Computed values

monoclinic TiSn2SiO8 (C2/m) | MACE-MPA-0 (machine-learned potential) | V/N: 10.9 Å^3/atom
half-Heusler LuNiSb | PBEsol | V/N: 19.6 Å^3/atom; vs experiment: volume 20.04 Å³/atom (diffraction)